Computed values

| Crystal | Symmetry | System | Functional | Remark | Result | experiment |
|---|---|---|---|---|---|---|
| AlN | P63/mmc | - | revPBE+D3(BJ) | doubtful: it includes the strain energy of another functional's geometry | formation energy -1.3 eV/atom | AlN (hexagonal, P63mc): formation enthalpy -78.47 kcal/mol |
| Hf$_{3}$ZrTi$_{2}$N$_{6}$ | P$\bar{1}$ | - | GGA-PBEsol | doubtful: it relaxed to a cell whose proportions differ from the given one's by over 8% | formation energy -1.9 eV/atom | - |
| TaTi$_{2}$VSi$_{4}$ | Pmmm | biaxially strained by -1.2% in the (001) plane | GGA-PBE | - | density of states within about 0.2 eV of the Fermi level 0.553 states/eV per atom; energy relative to the unstrained cell 2.212 meV/atom; mean in-plane stress, positive in tension -2.047 GPa | - |
| AlBN$_{2}$ | P$\bar{3}$m1 | - | rVV10 | - | formation energy -0.5 eV/atom | - |
| c-HfO$_{2}$ | - | - | r²SCAN | - | formation energy -3.8 eV/atom | HfO2 (phase not stated): formation enthalpy -271.1 kcal/mol (298 K) |
| Cd$_{4}$S$_{2}$SeTe | P3m1 | - | GGA-PBEsol | - | lowest optical phonon at the zone centre (negative if imaginary) 21.33 cm⁻¹ | - |
| TaNbN$_{2}$ | P321 | - | GGA-PBEsol | - | lattice constant a 5.186 Å; lattice constant c 5.789 Å; density 11.15 g/cm³; mean distance to the nearest neighbour 2.075 Å; shortest distance from Nb to its first shell of neighbours 2.042 Å; longest distance from Nb to its first shell of neighbours 2.159 Å | - |
| NbW2Si6 | Fmmm | - | CHGNet 0.3.0 (machine-learned potential) | - | volume 14 Å³/atom | - |
| Ba$_{2}$SbI | P4/mmm | (001) biaxial strain, ε$_{∥}$ = +2.4%, ε$_{⊥}$ = 0 | GGA-PBE | - | lowest optical phonon at the zone centre (negative if imaginary) 34.61 cm⁻¹ | - |
| CaF2 | Fm-3m | +1% biaxial strain in the (001) plane | DFT-LDA | - | calculated band gap 6.6 eV | unstrained CaF2 (Fm-3m): band gap 12.0 eV (approximate value) |
| HfZrC$_{2}$ | R$\bar{3}$m | - | r²SCAN | - | density of states within about 0.2 eV of the Fermi level 0.128 states/eV per atom | - |
| Y$_{2}$Mn$_{2}$Se$_{7}$ | Fd$\bar{3}$m | - | r²SCAN | not the ground state | magnetic moment 0.6 μB/atom | - |
| antiperovskite Sc3InN | Pm-3m | - | GGA-PBE | - | lattice constant a 4.474 Å; density 4.890 g/cm³; mean distance to the nearest neighbour 2.422 Å | a = 4.45 Å (powder) |
| Ru2PtNiGe4 | Pm | +2% uniaxial strain along [100] | GGA-PBEsol | - | volume 15 Å³/atom | - |
| HfSi3O8 | Cmmm | - | GGA-PBE | - | density 5.882 g/cm³; mean distance to the nearest neighbour 1.825 Å; lattice constant a 6.083 Å; lattice constant b 6.333 Å; lattice constant c 5.727 Å; mean distance from the Si site to its 6 nearest neighbours 1.832 Å | - |
| Ti$_{3}$VSi$_{3}$Ge | Pm | - | GGA-PBEsol | - | density of states within about 0.2 eV of the Fermi level 0.623 states/eV per atom | - |
| 1T-TiSe$_{2}$ | P$\bar{3}$m1 | - | PBE+D3(BJ) | - | elastic constant C13 17.76 GPa; elastic constant C33 62.01 GPa; elastic constant C44 22.66 GPa; Poisson's ratio (Hill average) 0.214 | C33 39 GPa, C44 14.3 GPa (trigonal, single crystal, inelastic neutron scattering) |
| BaCaHf$_{2}$O$_{6}$ | P4/mmm | lattice parameters set to BaPbHf$_{2}$O$_{6}$ values | GGA-PBEsol | - | calculated band gap 3.5 eV | - |
| PdCoNi | I4mm | lattice parameters set to FeCoNi values | GGA-PBEsol | - | magnetic moment 0.9 μB/atom | - |
| β-Co | - | pressurized to 20 GPa | GGA-PBEsol | doubtful | magnetic moment 1.6 μB/atom | Co (fcc, Fm-3m) at ambient pressure: saturation moment per atom 1.7 μB (approximate value) |
| Ge$_{2}$Ti$_{2}$Te$_{5}$ | P$\bar{3}$m1 | under uniaxial strain of +3% in the [11$\bar{2}$0] direction, other dimensions fixed | DFT-LDA | - | density of states within about 0.2 eV of the Fermi level 0.764 states/eV per atom | - |
| GeSi3O8 | Immm | -1.5% biaxial strain in the (010) plane | rigid-ion Morse (force field) | without LO-TO splitting | highest zone-center phonon 1065 cm-1 | - |
| BiAsSe$_{2}$Te | - | sheet, biaxially strained in plane by +2% | PW91 | - | electron effective mass 0.09 m_e | - |
| FeAsCl | Pmn2$_{1}$ | pressurized to 5 GPa | revPBE | - | calculated band gap 0.5 eV | - |